DFT-PBEsol predicts that hcp Y(10-10) (15.6 Å film) has a WF of 3.36 eV. Experiment gives Y (P63/mmc) a work function of 3.1 eV (photoelectric measurement). AM05 gives PbSi2Ge3(010) (Imm2) (18.4 Å film) a WF of 4.59 eV.